DFT results

- TiSe (P63/mmc), -1% uniaxial strain along [0001]: PBEsol+D3(BJ) volume 15.7 Å^3/atom; vs lab value: unstrained TiSe (P63/mmc): volume = 17.06 Å³/atom (diffraction)
- H4ZnO2Br2 (C2/m, monoclinic): HSE06 ΔEf -1.05 eV per atom; vs lab value: H4ZnO2Br2 (Immm): formation enthalpy = -923.9 kJ/mol (298 K)